HfMnIr2 [#225], (110) slab, 8.9 Å thick layer by v2-sregTM -> WF 4.6 eV
V5Cr3, (110) film, about 8 Å thick, with Ti for the outermost Cr by r2SCAN -> WF 4.7 eV
V8Ir [#139], (100) slab, 13.3 Å thick layer by r2SCAN -> WF 4.0 eV
Os2B3 [P63/mmc], (10-10) surface, 10.1 Å film by LDA -> WF 5.5 eV
V [#223], (001) slab, 6.5 Å thick layer by MS-PBEl -> WF 4.2 eV; vs observed: V (Im-3m): work function = 4.3 eV
ScOBr, Sc_Br⁰ in a sheet, cell size N_atoms = 24 by PBEsol (remark: doubtful) -> WF 2.9 eV
NiCu [#194], (10-10) slab, 6.4 Å thick layer by r2SCAN (remark: doubtful) -> WF 4.8 eV
Mg3Sc4Rh [#123], (110) slab, 6.9 Å thick layer by HSE06 (remark: doubtful) -> WF 3.4 eV
TaSiC2 [#8], (010) slab, 4.9 Å thick layer by r2SCAN+SOC -> WF 4.5 eV
In3Cu2Co2Sb3 [P3m1], (11-20) surface, 8.3 Å film by HSE06 -> WF 4.4 eV
Ti2VGe6 [#21], (001) slab, 6.7 Å thick layer by PBEsol -> WF 4.1 eV
NiCu5 [#38], (010) slab, 7.5 Å thick layer by HSE06 -> WF 4.2 eV